| Formula | Symmetry | System | Method | Remark | Result | measured |
|---|---|---|---|---|---|---|
| RuPtAgAl | F-43m | - | HSEsol | - | calculated band gap 0.00 eV | - |
| ICl3 | P-1 | at 1 GPa | r2SCAN+rVV10 | - | hole effective mass mh* harmonically averaged over directions 2.007 m0 | - |
| CO2 | Fm-3m | - | TASK | - | calculated band gap 0.00 eV | - |
| ordered CoNiGe0.5Si0.5 | P4mm | - | DFT (r2SCAN) | - | electronic density of states near the Fermi level (within about 0.2 eV) 0.650 states/eV per atom; degree of spin polarisation around EF -75.97 %; highest spin magnetic moment among all atomic sites 1.158 μ_B | - |
| Sr2ZnGeN | P2_1/m | - | PET-OMat-S (machine-learned potential) | - | min. optical phonon freq. at Γ (imag. as negative) 54.06 cm-1 | - |
| Pb2TiSiO6 | P4/mmm | - | DFT (PBEsol) | - | enthalpy of formation -2.19 eV per atom | - |
| ReW3S4Te4 | Pm | - | r2SCAN+D3(BJ) | - | enthalpy of formation -0.38 eV per atom | - |
| C4H10F4SnS2 | P2_1/c | - | r2SCAN+D3(BJ) | - | volume per atom 10.4 Å³ per atom | - |
| tetrataenite (FeNi) | - | at 8 GPa | DFT (r2SCAN) | - | volume per atom 10.7 Å³ per atom | FeNi (P4/mmm) at ambient pressure: volume = 11.49 Å³/atom (diffraction) |
| Sn3Pb | I-42d | - | hybrid DFT (HSE06) | - | volume per atom 28.6 Å³ per atom | - |
| CrCo2 | Pnma | - | DFT (PBEsol) | - | volume per atom 10.2 Å³ per atom | - |
| Au3PSe4 | I-42m | - | DFT (r2SCAN) | without LO-TO splitting | highest optical phonon frequency at Γ 326 cm-1 | - |
| NaTiSe4 | P21/c | - | r2SCAN+D3(BJ) | - | volume per atom 23.7 Å³ per atom | volume = 23.86 Å³/atom (diffraction) |
| SnCd2STe2 | Imm2 | - | DFT (PBEsol) | - | volume per atom 25.9 Å³ per atom | - |
| CsCl-type InSe | Pm-3m | - | RPA@r2SCAN | - | enthalpy of formation -0.27 eV per atom | InSe (rhombohedral, R3m): formation enthalpy = -0.6115 eV/atom (298 K) |
| CaIr2In2 | I4/mmm | +2% uniaxial strain along [001] | DFT (r2SCAN) | - | mean lateral strain ε_lat -0.931 % | - |
| Bi3InS2Te4 | R3m | - | PBEsol+D3(BJ) | - | calculated band gap 0.17 eV | - |
| ZrSeS4 | P2/m | - | rev-vdW-DF2 | - | enthalpy of formation -0.75 eV per atom | - |
| ZnB2GeO6 | R-3 | - | MACE-MPA-0 (machine-learned potential) | - | volume per atom 9.1 Å³ per atom | - |
| Ga6AlAs6Sb | R3m | - | PET-OMat-S+D3(BJ) (machine-learned potential) | - | Hill shear modulus 37.50 GPa; Hill Young's modulus EH 93.86 GPa; elastic stiffness constant C11 119.1 GPa; elastic stiffness constant C12 37.53 GPa; elastic stiffness constant C13 31.21 GPa; elastic stiffness constant C33 128.8 GPa | - |
| Co6N | P-31m | - | TM | - | magnetic moment 1.27 μ_B/atom | - |
| ordered Mg0.5Zn0.5S0.75Se0.25 | Cmm2 | - | MACE-MPA-0 (machine-learned potential) | - | volume per atom 22.6 Å³ per atom | - |
| Ir4BSi | C2/m | - | DFT (r2SCAN) | - | volume per atom 13.7 Å³ per atom | - |
| ordered PbS0.4Se0.4Te0.2 | C2/m | - | evGW0@r2SCAN | - | calculated direct band gap 0.781 eV | - |